{"formula": "HfVTi2Si8", "sg": "Cm", "xc": "PET-MAD-S 1.6 (machine-learned potential)", "G_VRH [GPa]": 99.00, "aggregate Young's modulus Y (VRH) [GPa]": 238.5, "max. Γ phonon freq. (computed cell) [1/cm]": 474.0, "mixing enthalpy with respect to C2/m HfTiSi4 and C2/m VTiSi4 [meV/atom]": 7.548}
{"formula": "Pt2PdNiSi4", "sg": "Pm", "xc": "PET-OMat-S (machine-learned potential)", "G_VRH [GPa]": 63.29, "aggregate Young's modulus Y (VRH) [GPa]": 168.0, "Voigt-Reuss-Hill Poisson ratio ν_VRH": 0.327}
{"formula": "monoclinic W2Mo2Te5Se3", "sg": "Cm", "xc": "PET-OMAD-S+D3(BJ) (machine-learned potential)", "G_VRH [GPa]": 45.91, "aggregate Young's modulus Y (VRH) [GPa]": 112.5}
{"formula": "triclinic In10Sb3PAs6", "sg": "P1", "xc": "PET-MAD-S 1.6 (machine-learned potential)", "G_VRH [GPa]": 23.63, "aggregate Young's modulus Y (VRH) [GPa]": 61.58, "max. Γ phonon freq. (computed cell) [1/cm]": 291.3, "mixing enthalpy with respect to C2 In5P2As3 and C2 In5Sb2As3 [meV/atom]": 6.146, "Voigt-Reuss-Hill Poisson ratio ν_VRH": 0.303, "Vickers hardness HV from an empirical formula [GPa]": 3.568}
{"formula": "HgTe", "sg": "F-43m", "experiment": "shear modulus = 14.7 GPa, Young's modulus = 39.4 GPa (290 K, Hill average from single-crystal stiffnesses), C11 = 54.8 GPa (zincblende, 290 K), C12 = 36.6 GPa (cubic), C44 = 20.4 GPa (single crystal, 290 K), Poisson's ratio = 0.344 (isotropic average of measured elastic constants)", "xc": "MACE-MPA-0 (machine-learned potential)", "G_VRH [GPa]": 14.54, "aggregate Young's modulus Y (VRH) [GPa]": 38.70, "stiffness matrix element C11 [GPa]": 49.34, "stiffness matrix element C12 [GPa]": 32.47, "stiffness matrix element C44 [GPa]": 20.94, "Voigt-Reuss-Hill Poisson ratio ν_VRH": 0.331}
{"formula": "cubic CrIrCoPb", "sg": "F-43m", "xc": "PET-OMat-S (machine-learned potential)", "G_VRH [GPa]": 48.52, "aggregate Young's modulus Y (VRH) [GPa]": 131.2, "stiffness matrix element C11 [GPa]": 182.9, "stiffness matrix element C12 [GPa]": 130.9, "stiffness matrix element C44 [GPa]": 73.54, "Voigt-Reuss-Hill Poisson ratio ν_VRH": 0.352}
{"formula": "tetragonal Hf4CP4", "sg": "I4/mmm", "xc": "PET-OMat-S+D3(BJ) (machine-learned potential)", "remark": "doubtful: the cell is unstable against strain in DFT", "G_VRH [GPa]": 14.29, "aggregate Young's modulus Y (VRH) [GPa]": 40.82, "stiffness matrix element C11 [GPa]": 157.7, "stiffness matrix element C12 [GPa]": 93.87, "stiffness matrix element C13 [GPa]": 70.49, "stiffness matrix element C33 [GPa]": 103.2}
{"formula": "monoclinic Hg3Mg3Se4S2", "sg": "Cm", "xc": "MACE-MPA-0 (machine-learned potential)", "G_VRH [GPa]": 15.25, "aggregate Young's modulus Y (VRH) [GPa]": 41.16, "max. Γ phonon freq. (computed cell) [1/cm]": 294.9, "mixing enthalpy with respect to P3m1 HgMgS2 and P3m1 HgMgSe2 [meV/atom]": 0.559}
{"formula": "monoclinic ZrSn2PtSe8", "sg": "P2/m", "xc": "PET-MAD-S 1.6+D3(BJ) (machine-learned potential)", "G_VRH [GPa]": 17.16, "aggregate Young's modulus Y (VRH) [GPa]": 44.04, "Voigt-Reuss-Hill Poisson ratio ν_VRH": 0.283}
{"formula": "trigonal Mg2CdZnO4", "sg": "P3m1", "xc": "MACE-MPA-0+D3(BJ) (machine-learned potential)", "G_VRH [GPa]": 30.50, "aggregate Young's modulus Y (VRH) [GPa]": 84.08, "stiffness matrix element C11 [GPa]": 158.2, "stiffness matrix element C12 [GPa]": 90.83, "stiffness matrix element C13 [GPa]": 91.92, "stiffness matrix element C33 [GPa]": 172.9}
{"formula": "monoclinic Bi8O8TeSe3", "sg": "C2/m", "xc": "SevenNet-l3i5 (machine-learned potential)", "G_VRH [GPa]": 25.63, "aggregate Young's modulus Y (VRH) [GPa]": 69.05, "max. Γ phonon freq. (computed cell) [1/cm]": 458.7, "mixing enthalpy with respect to I4/mmm Bi2O2Se and I4/mmm Bi2O2Te [meV/atom]": 0.977, "Voigt-Reuss-Hill Poisson ratio ν_VRH": 0.347, "longitudinal wave velocity of the polycrystalline aggregate [km s⁻¹]": 3.445}
{"formula": "rhombohedral Na4O12IBr3", "sg": "R3", "xc": "MACE-MPA-0 (machine-learned potential)", "G_VRH [GPa]": 14.46, "aggregate Young's modulus Y (VRH) [GPa]": 35.67, "max. Γ phonon freq. (computed cell) [1/cm]": 765.2, "mixing enthalpy with respect to P213 NaO3Br and P213 NaO3I [meV/atom]": 2.425, "Voigt-Reuss-Hill Poisson ratio ν_VRH": 0.234, "longitudinal wave velocity of the polycrystalline aggregate [km s⁻¹]": 3.533}